{"formula": "rhombohedral PbLa₂TiO₆ (lead lanthanum titanium oxide)", "sg": "R-3, rhombohedral", "case": "pressurized to 3 GPa", "xc": "PET-MAD-S 1.6+D3(BJ) (machine-learned potential)", "volume [Å³/atom]": 14.3}
{"formula": "tetragonal HfCrFe₂ intermetallic", "sg": "P4/mmm, tetragonal", "case": "[001] axis strained uniaxially by -1.2%", "xc": "PET-MAD-S 1.6 (machine-learned potential)", "volume [Å³/atom]": 12.9}
{"formula": "monoclinic In₃Ga₂AlN₆ (indium gallium aluminum nitride)", "sg": "Cm, monoclinic", "case": "[001] axis strained uniaxially by +0.5%", "xc": "SevenNet-0 (machine-learned potential)", "volume [Å³/atom]": 13.7}
{"formula": "KCuH3", "sg": "Pm-3m", "xc": "LDA", "volume [Å³/atom]": 9.4}
{"formula": "hexagonal BaCl₂", "case": "[11-20] axis strained uniaxially by -1.5%", "xc": "PBE+D3", "volume [Å³/atom]": 30.1, "measured": "unstrained BaCl2 (Fm-3m): volume 32.95 Å³/atom (diffraction)"}
{"formula": "tetragonal Zn₂Bi intermetallic", "sg": "I4₁/amd, tetragonal", "xc": "PBEsol", "volume [Å³/atom]": 19.8}
{"formula": "rhombohedral ZrTaNb₂N₄ (zirconium tantalum niobium nitride)", "sg": "R-3m, rhombohedral", "xc": "PBEsol", "volume [Å³/atom]": 10.8}
{"formula": "tetragonal VMnP (vanadium manganese phosphide)", "sg": "P4/nmm, tetragonal", "xc": "PBE", "volume [Å³/atom]": 12.2}
{"formula": "trigonal Ga₂NP", "sg": "P3m1, trigonal", "xc": "PET-OMat-S (machine-learned potential)", "volume [Å³/atom]": 16.1}
{"formula": "monoclinic GaAl₂B₂N₅", "sg": "Cm, monoclinic", "case": "[001] axis strained uniaxially by -1%", "xc": "PBEsol", "volume [Å³/atom]": 8.6}
{"formula": "RbOs2O6", "sg": "Fd-3m", "xc": "r2SCAN+rVV10", "volume [Å³/atom]": 14.4, "measured": "volume 14.34 Å³/atom (2 K, diffraction)"}
{"formula": "rhombohedral TiMoCN", "sg": "R3m, rhombohedral", "xc": "PBEsol", "volume [Å³/atom]": 9.8}
{"formula": "rock-salt RbCl", "sg": "Fm-3m, cubic", "xc": "r²SCAN", "volume [Å³/atom]": 36.2, "measured": "volume 35.63 Å³/atom (diffraction)"}
{"formula": "smithsonite (ZnCO₃)", "case": "[0001] axis strained uniaxially by -1.2%", "xc": "AM05", "volume [Å³/atom]": 9.3, "measured": "unstrained ZnCO3 (R-3c): volume 9.39 Å³/atom (diffraction)"}
{"formula": "LaScB2S6", "sg": "R-3", "xc": "PET-OMat-S+D3(BJ) (machine-learned potential)", "volume [Å³/atom]": 21.5}
{"formula": "orthorhombic BiSbSe₂I₂", "sg": "Pmn2₁, orthorhombic", "case": "-1.5% isotropic strain within the (010) plane", "xc": "PBE+D3(BJ)", "volume [Å³/atom]": 30.7}
{"formula": "hexagonal HfCo₆Ge₃Si₃", "sg": "P-6m2, hexagonal", "case": "pressurized to 6 GPa", "xc": "SevenNet-0 (machine-learned potential)", "volume [Å³/atom]": 12.4}
{"formula": "tetragonal TiSiO₄", "sg": "I-4, tetragonal", "xc": "PBE+U", "volume [Å³/atom]": 19.4}
{"formula": "costibite CoSbS", "sg": "Pmn2₁, orthorhombic", "case": "-2% isotropic strain within the (100) plane", "xc": "PBEsol", "volume [Å³/atom]": 16.0, "measured": "unstrained CoSbS (Pmn21): volume 17.15 Å³/atom (diffraction)"}
{"formula": "tetragonal BaSrHf₂O₆ (barium strontium hafnium oxide)", "sg": "P4/mmm, tetragonal", "case": "-0.8% isotropic strain within the (001) plane", "xc": "PBE", "volume [Å³/atom]": 14.3}
{"formula": "trigonal AgCuAl intermetallic", "sg": "P3m1, trigonal", "case": "pressurized to 9 GPa", "xc": "MACE-MPA-0 (machine-learned potential)", "volume [Å³/atom]": 14.1}
{"formula": "WTiCSi", "sg": "R3m", "xc": "PET-OMAD-S (machine-learned potential)", "volume [Å³/atom]": 12.7}
{"formula": "tetragonal Na₂La₂Si₃O₁₀", "sg": "I4/mmm, tetragonal", "case": "-2.4% isotropic strain within the (001) plane", "xc": "r²SCAN", "volume [Å³/atom]": 10.5}
{"formula": "L12 FePd3", "sg": "Pm-3m", "case": "+2.4% biaxial strain in the (110) plane", "xc": "MACE-MPA-0 (machine-learned potential)", "volume [Å³/atom]": 15.3}